First-principles data

CuMn₂O₅ (space group Cc) by r²SCAN+U -> bulk over shear modulus 2.17, longitudinal sound speed 7.49 km/s, transverse sound speed 4.00 km/s, mean sound speed 4.47 km/s, Debye temperature 625 K, minimum lattice thermal conductivity 1.9 W/(m K)
Fe₃Co (space group C2/m) by r²SCAN (remark: metallic, and in good metals electrons carry most of the heat) -> bulk over shear modulus 1.96, longitudinal sound speed 6.34 km/s, transverse sound speed 3.49 km/s, mean sound speed 3.89 km/s, Debye temperature 514 K, minimum lattice thermal conductivity 1.5 W/(m K)
Pd4Si (space group P4/nbm) by r²SCAN (remark: metallic, and in good metals electrons carry most of the heat) -> bulk over shear modulus 4.36, longitudinal sound speed 4.71 km/s, transverse sound speed 1.97 km/s, mean sound speed 2.23 km/s, Debye temperature 270 K, minimum lattice thermal conductivity 0.79 W/(m K)
YRu4Ge6 (space group I-42m) by r²SCAN (remark: metallic, and in good metals electrons carry most of the heat) -> bulk over shear modulus 2.07, longitudinal sound speed 5.68 km/s, transverse sound speed 3.08 km/s, mean sound speed 3.44 km/s, Debye temperature 395 K, minimum lattice thermal conductivity 0.98 W/(m K)
HfTiFe₂ (space group Fm3̄m) by r²SCAN (remark: metallic, and in good metals electrons carry most of the heat) -> bulk over shear modulus 1.84, longitudinal sound speed 5.74 km/s, transverse sound speed 3.22 km/s, mean sound speed 3.59 km/s, Debye temperature 443 K, minimum lattice thermal conductivity 1.2 W/(m K)
Y₂Pd (space group Pnma) by r²SCAN (remark: metallic, and in good metals electrons carry most of the heat) -> bulk over shear modulus 3.14, longitudinal sound speed 3.84 km/s, transverse sound speed 1.82 km/s, mean sound speed 2.04 km/s, Debye temperature 207 K, minimum lattice thermal conductivity 0.48 W/(m K)
C₆H₆AgLiN₄ (space group P2₁/c) by r²SCAN+rVV10 -> bulk over shear modulus 2.64, longitudinal sound speed 3.08 km/s, transverse sound speed 1.55 km/s, mean sound speed 1.74 km/s, Debye temperature 224 K, minimum lattice thermal conductivity 0.65 W/(m K)
beta-iron(II) selenide (space group P4/nmm) by r²SCAN+rVV10 -> bulk over shear modulus 1.51, longitudinal sound speed 3.19 km/s, transverse sound speed 1.89 km/s, mean sound speed 2.10 km/s, Debye temperature 226 K, minimum lattice thermal conductivity 0.51 W/(m K) [experimental value: Debye temperature = 210 K (calorimetric, specific heat)]
NbRh6Pt2 (space group C2/m) by r²SCAN (remark: metallic, and in good metals electrons carry most of the heat) -> bulk over shear modulus 1.99, longitudinal sound speed 5.69 km/s, transverse sound speed 3.12 km/s, mean sound speed 3.48 km/s, Debye temperature 425 K, minimum lattice thermal conductivity 1.1 W/(m K)
ZrFe₄Sn (space group F4̄3m) by r²SCAN (remark: metallic, and in good metals electrons carry most of the heat) -> bulk over shear modulus 2.14, longitudinal sound speed 4.93 km/s, transverse sound speed 2.64 km/s, mean sound speed 2.95 km/s, Debye temperature 356 K, minimum lattice thermal conductivity 0.93 W/(m K)
LaSc2Mg (space group Immm) by r²SCAN (remark: metallic, and in good metals electrons carry most of the heat) -> bulk over shear modulus 1.40, longitudinal sound speed 4.54 km/s, transverse sound speed 2.75 km/s, mean sound speed 3.04 km/s, Debye temperature 300 K, minimum lattice thermal conductivity 0.61 W/(m K)
SrRh₆SiBi₃ (space group P6̄m2) by r²SCAN (remark: metallic, and in good metals electrons carry most of the heat) -> bulk over shear modulus 2.44, longitudinal sound speed 4.41 km/s, transverse sound speed 2.27 km/s, mean sound speed 2.54 km/s, Debye temperature 286 K, minimum lattice thermal conductivity 0.71 W/(m K)
BaCa₂Se₃ (space group P3̄m1) by r²SCAN+rVV10 -> bulk over shear modulus 1.59, longitudinal sound speed 4.53 km/s, transverse sound speed 2.65 km/s, mean sound speed 2.94 km/s, Debye temperature 285 K, minimum lattice thermal conductivity 0.58 W/(m K)
La₃Pt₂Cu₂Si₄ (space group Immm) by r²SCAN (remark: metallic, and in good metals electrons carry most of the heat) -> bulk over shear modulus 2.11, longitudinal sound speed 4.64 km/s, transverse sound speed 2.50 km/s, mean sound speed 2.79 km/s, Debye temperature 307 K, minimum lattice thermal conductivity 0.73 W/(m K)
Mo₃Ir (space group Pm3̄n) by r²SCAN (remark: metallic, and in good metals electrons carry most of the heat) -> bulk over shear modulus 2.54, longitudinal sound speed 5.92 km/s, transverse sound speed 3.01 km/s, mean sound speed 3.37 km/s, Debye temperature 404 K, minimum lattice thermal conductivity 1.1 W/(m K) [experimental value: Debye temperature = 452 K (A15)]
PtF₅ (platinum pentafluoride) (space group C2/c) by r²SCAN+rVV10 -> bulk over shear modulus 1.66, longitudinal sound speed 2.84 km/s, transverse sound speed 1.64 km/s, mean sound speed 1.82 km/s, Debye temperature 234 K, minimum lattice thermal conductivity 0.63 W/(m K)
Mn₃CrP₆Te₂O₂₄ (space group P1) by r²SCAN+U -> bulk over shear modulus 1.48, longitudinal sound speed 4.62 km/s, transverse sound speed 2.76 km/s, mean sound speed 3.05 km/s, Debye temperature 388 K, minimum lattice thermal conductivity 1.0 W/(m K)
Rh4Pd2In2C (space group P4/mmm) by r²SCAN (remark: metallic, and in good metals electrons carry most of the heat) -> bulk over shear modulus 2.75, longitudinal sound speed 5.12 km/s, transverse sound speed 2.54 km/s, mean sound speed 2.85 km/s, Debye temperature 347 K, minimum lattice thermal conductivity 0.95 W/(m K)
CaAg₃Al₂ (space group P6/mmm) by r²SCAN (remark: metallic, and in good metals electrons carry most of the heat) -> bulk over shear modulus 1.98, longitudinal sound speed 4.80 km/s, transverse sound speed 2.64 km/s, mean sound speed 2.94 km/s, Debye temperature 324 K, minimum lattice thermal conductivity 0.77 W/(m K)
Ba₂NiPdIn₄ (space group Amm2) by r²SCAN (remark: metallic, and in good metals electrons carry most of the heat) -> bulk over shear modulus 1.99, longitudinal sound speed 3.31 km/s, transverse sound speed 1.82 km/s, mean sound speed 2.03 km/s, Debye temperature 202 K, minimum lattice thermal conductivity 0.43 W/(m K)
MnNb2Te4 (space group C2/m) by r²SCAN (remark: metallic, and in good metals electrons carry most of the heat) -> bulk over shear modulus 2.03, longitudinal sound speed 3.74 km/s, transverse sound speed 2.04 km/s, mean sound speed 2.27 km/s, Debye temperature 232 K, minimum lattice thermal conductivity 0.51 W/(m K)
Rh₄InAs₃ (space group Imm2) by r²SCAN (remark: metallic, and in good metals electrons carry most of the heat) -> bulk over shear modulus 2.62, longitudinal sound speed 5.21 km/s, transverse sound speed 2.62 km/s, mean sound speed 2.94 km/s, Debye temperature 344 K, minimum lattice thermal conductivity 0.90 W/(m K)
Mg₃Ag₂Ga₄Al₂ (space group P3̄m1) by r²SCAN (remark: metallic, and in good metals electrons carry most of the heat) -> bulk over shear modulus 2.30, longitudinal sound speed 4.66 km/s, transverse sound speed 2.45 km/s, mean sound speed 2.74 km/s, Debye temperature 307 K, minimum lattice thermal conductivity 0.75 W/(m K)
tetragonal CsAgCl₂ by r²SCAN+rVV10 -> bulk over shear modulus 3.96, longitudinal sound speed 2.66 km/s, transverse sound speed 1.16 km/s, mean sound speed 1.31 km/s, Debye temperature 125 K, minimum lattice thermal conductivity 0.28 W/(m K)
SrBiSb2 (space group P4/mmm) by r²SCAN+rVV10 (remark: metallic, and in good metals electrons carry most of the heat) -> bulk over shear modulus 3.75, longitudinal sound speed 3.02 km/s, transverse sound speed 1.34 km/s, mean sound speed 1.51 km/s, Debye temperature 145 K, minimum lattice thermal conductivity 0.33 W/(m K)
Y2Ni3RhGa4 (space group P-4m2) by r²SCAN (remark: metallic, and in good metals electrons carry most of the heat) -> bulk over shear modulus 3.24, longitudinal sound speed 4.89 km/s, transverse sound speed 2.29 km/s, mean sound speed 2.58 km/s, Debye temperature 302 K, minimum lattice thermal conductivity 0.82 W/(m K)
TaRuRhGa (space group I4̄m2) by r²SCAN (remark: metallic, and in good metals electrons carry most of the heat) -> bulk over shear modulus 2.37, longitudinal sound speed 5.51 km/s, transverse sound speed 2.86 km/s, mean sound speed 3.20 km/s, Debye temperature 390 K, minimum lattice thermal conductivity 1.0 W/(m K)
Sr₃Rh₄Al₁₂ (space group P6₃/mmc) by r²SCAN (remark: metallic, and in good metals electrons carry most of the heat) -> bulk over shear modulus 1.49, longitudinal sound speed 6.39 km/s, transverse sound speed 3.80 km/s, mean sound speed 4.21 km/s, Debye temperature 481 K, minimum lattice thermal conductivity 1.1 W/(m K)
C₂₂H₂₄Cd₂N₁₀O₁₂S₂ (space group P1̄) by r²SCAN+rVV10 -> bulk over shear modulus 2.57, longitudinal sound speed 3.16 km/s, transverse sound speed 1.60 km/s, mean sound speed 1.79 km/s, Debye temperature 244 K, minimum lattice thermal conductivity 0.74 W/(m K)
Mg₈Au₂Al (space group Imm2) by r²SCAN (remark: metallic, and in good metals electrons carry most of the heat) -> bulk over shear modulus 2.34, longitudinal sound speed 4.45 km/s, transverse sound speed 2.32 km/s, mean sound speed 2.60 km/s, Debye temperature 286 K, minimum lattice thermal conductivity 0.69 W/(m K)
Li₂SrGeS₄ (space group I4̄2m) by r²SCAN -> bulk over shear modulus 1.76, longitudinal sound speed 5.14 km/s, transverse sound speed 2.93 km/s, mean sound speed 3.25 km/s, Debye temperature 351 K, minimum lattice thermal conductivity 0.80 W/(m K)
MoFeP (space group Pnma) by r²SCAN (remark: metallic, and in good metals electrons carry most of the heat) -> bulk over shear modulus 1.85, longitudinal sound speed 7.60 km/s, transverse sound speed 4.26 km/s, mean sound speed 4.74 km/s, Debye temperature 618 K, minimum lattice thermal conductivity 1.7 W/(m K)